DFT results

compound & symmetry & system & theory & remark & result & measured \\
\hline
InGaN$_{2}$ & P$\bar{4}$m2, tetragonal & - & PBE0 & - & calculated E$_{g}$^dir 1.773 eV & In0.5Ga0.5N (alloy, wurtzite, P63mc): band gap = 1.75 eV (film, 295 K, optical absorption) \\
Sc$_{2}$BaSnO$_{6}$ & R3, rhombohedral & - & DFT-PBE & doubtful & directional harmonic mean hole mass ⟨1/m$_{h}$*⟩⁻¹ 2.357 m_0 & - \\
CaPbZr$_{2}$O$_{6}$ & Pmm2, orthorhombic & - & DFT-PBEsol & doubtful & electron effective mass 0.90 m_0 & - \\
BaSrZr$_{2}$O$_{6}$ & Amm2, orthorhombic & - & DFT (LDA) & doubtful: it includes the strain energy of another functional's geometry & formation enthalpy -3.66 eV per atom & - \\
β-Bi$_{2}$Pd & - & - & optB88-vdW & - & density of states within about 0.2 eV of the Fermi energy 0.421 states/eV per atom; average Fermi velocity 8.425 10⁵ m/s & - \\
Na4LiH5 & I4/mmm & - & DFT-PBE & - & bulk modulus 24 GPa & - \\
Ni$_{2}$Ag$_{3}$Cu$_{2}$Ga & Pmmm, orthorhombic & - & DFT-PBEsol & - & electronic density of states at the Fermi level N(E$_{F}$) 0.287 states/eV per atom & - \\
cubic CsPbBr3 & Pm-3m & - & HSE06@PBE & doubtful: the k-mesh, or the interpolation on it, may be too coarse & calculated E$_{g}$ 2.38 eV & - \\
CuPb2TeO6 & I4/m & -1% biaxial strain in the (001) plane & DFT-r2SCAN & - & a 5.356 Å; unit-cell parameter c 8.981 Å; D$_{calc}$ 9.044 g cm⁻³; mean nearest-neighbour (NN) spacing 2.084 Å; min. O–1NN distance 1.932 Å; longest O bond length in the first coordination shell 1.951 Å & - \\
Hf$_{3}$TiN$_{4}$ & R$\bar{3}$m, rhombohedral & - & vdW-DF-cx & - & V/N 11.1 Å³ per atom & - \\
Cs2NaAlF6 & Fm-3m & - & DFT (LDA) & - & bulk modulus 55 GPa & - \\
CrS (chromium(II) sulfide) & P6$_{3}$/mmc, hexagonal & - & DFT-PBEsol & not the ground state & D$_{calc}$ 5.226 g cm⁻³; mean nearest-neighbour (NN) spacing 2.373 Å; a 3.350 Å; unit-cell parameter c 5.496 Å; mean distance between the sulfur site and the 6 closest atoms 2.373 Å & density = 4.85 g/cm³ (hexagonal), a = 3.455, c = 5.766 Å (NiAs type) \\
GaAlPSb & R3m, rhombohedral & - & PET-OMAD-S+D3(BJ) (machine-learned potential) & - & V/N 23.4 Å³ per atom & - \\
HfRuSi$_{2}$ & Pmma, orthorhombic & - & DFT-PBE & - & D$_{calc}$ 8.896 g cm⁻³; mean nearest-neighbour (NN) spacing 2.533 Å; a 7.611 Å; lattice parameter b 3.008 Å; unit-cell parameter c 5.474 Å; mean distance between the ruthenium site and the 6 closest atoms 2.508 Å & - \\
Si6GeC5 & P31m & +3% uniaxial strain along [11-20] & DFT-r2SCAN & - & electron effective mass 0.32 m_0 & - \\
WMo$_{2}$ & P$\bar{3}$m1, trigonal & under uniaxial strain of +1.5% in the [0001] direction & PET-OMat-S (machine-learned potential) & - & V/N 16.0 Å³ per atom & - \\
InGa$_{4}$BN$_{6}$ & P3m1, trigonal & - & DFT-PBEsol & - & V/N 11.1 Å³ per atom & - \\
Fe$_{2}$Ni & C2/m, monoclinic & - & MACE-MPA-0 (machine-learned potential) & - & bulk modulus 155 GPa & Fe2Ni (alloy, Fm-3m): bulk modulus = 101.6 GPa (298 K, adiabatic) \\
HgI & Pm-3m & - & r2SCAN+D3(BJ) & - & V/N 30.3 Å³ per atom & HgI (I4/mmm): volume = 34.92 Å³/atom (150 K, diffraction) \\
double perovskite Cs$_{2}$CuBiCl$_{6}$ & - & external pressure of 2 GPa & DFT-PBEsol & - & directional harmonic mean hole mass ⟨1/m$_{h}$*⟩⁻¹ 0.410 m_0 & - \\
MgCu2O4 & I41/amd & - & DFT-PBE & - & formation enthalpy -1.08 eV per atom & - \\
Cs$_{2}$MnSe$_{2}$ & Ibam, orthorhombic & - & TASK & - & highest spin magnetic moment among all atomic sites 4.446 μ_B & - \\
Mg$_{2}$Zn$_{2}$SSe$_{3}$ & P3m1, trigonal & (0001) plane strained biaxially by +0.5% & PBE0@PBE & - & calculated E$_{g}$ 3.64 eV & - \\
cubic BaTiO3 & Pm-3m & +2.4% biaxial strain in the (111) plane & DFT-HSE06 & - & calculated E$_{g}$ 2.86 eV & unstrained BaTiO3 (Pm-3m): band gap = 3.41 eV (thermal gap from high-temperature equilibrium conductivity (above 600 C), conductivity minimum vs PO2) \\